Simulation summary

## Ru2LaNaO6 (I-42m, No. 121)
SevenNet-0 (machine-learned potential) results
lowest zone-center optical phonon frequency (negative if imaginary): -125.3 cm⁻¹

## 2H-AlN
PET-MAD-S 1.6 (machine-learned potential) results
lowest zone-center optical phonon frequency (negative if imaginary): 248.5 cm⁻¹

## CuO (P42/mmc, No. 131), lattice fixed to that of AgO
MACE-MPA-0 (machine-learned potential) results
lowest zone-center optical phonon frequency (negative if imaginary): 108.6 cm⁻¹

## ordered Ge0.25Si0.75 (P-4m2, No. 115), (100) plane strained biaxially by +3.6%
r2SCAN meta-GGA results
lowest zone-center optical phonon frequency (negative if imaginary): 141.4 cm⁻¹

## Nb4Pt3P8 (P-4m2)
PET-OMat-S (machine-learned potential) results
lowest zone-center optical phonon frequency (negative if imaginary): -131.5 cm⁻¹

## AlGaY2N4 (P2/m, No. 10)
PET-OMAD-S (machine-learned potential) results
lowest zone-center optical phonon frequency (negative if imaginary): 69.34 cm⁻¹

## cubic perovskite AlLaO3, (111) plane strained biaxially by +3%
PET-MAD-S 1.6 (machine-learned potential) results
lowest zone-center optical phonon frequency (negative if imaginary): 97.46 cm⁻¹

## GaIn2PSb2 (Imm2, No. 44)
DFT-LDA results
lowest zone-center optical phonon frequency (negative if imaginary): 37.74 cm⁻¹

## V2CSi (R-3m)
PET-OMat-S (machine-learned potential) results
lowest zone-center optical phonon frequency (negative if imaginary): 147.7 cm⁻¹

## ordered AlSb0.5As0.5 (P-4m2, No. 115)
DFT (PBE) results
lowest zone-center optical phonon frequency (negative if imaginary): 78.80 cm⁻¹

## InAuAg2 (Fm-3m, No. 225)
PET-OMat-S (machine-learned potential) results
lowest zone-center optical phonon frequency (negative if imaginary): 83.36 cm⁻¹

## tetragonal perovskite TiPbO3
DFT (PBEsol) results
lowest zone-center optical phonon frequency (negative if imaginary): 89.32 cm⁻¹
orientationally averaged electronic relative permittivity εr,∞: 7.189
static refractive index n(0) averaged over directions: 2.681
optical birefringence (extraordinary minus ordinary): -0.109
experiment: electronic permittivity = 7 (300 K), refractive index = 2.668 (ceramic, at 633 nm, 300 K, ellipsometry)

## AlGaIn2Sb4 (P-4m2, No. 115)
DFT (PBEsol) results
lowest zone-center optical phonon frequency (negative if imaginary): 38.20 cm⁻¹

## SnAl2SrO6 (R3, No. 146)
MACE-MPA-0 (machine-learned potential) results
lowest zone-center optical phonon frequency (negative if imaginary): 136.9 cm⁻¹

## Co4MoTi (P-6m2, No. 187)
SevenNet-l3i5 (machine-learned potential) results
lowest zone-center optical phonon frequency (negative if imaginary): 43.02 cm⁻¹

## wurtzite GaAs, (10-10) plane strained biaxially by -2%
DFT (PBE) results
lowest zone-center optical phonon frequency (negative if imaginary): 50.04 cm⁻¹